Computed values

γ-nitrogen (N), 2 GPa
functional: HSE06+D3
theoretical band gap: 8.38 eV
observed: N2 (Pa-3): optical gap = 8.5 eV (film, 6 K, VUV absorption)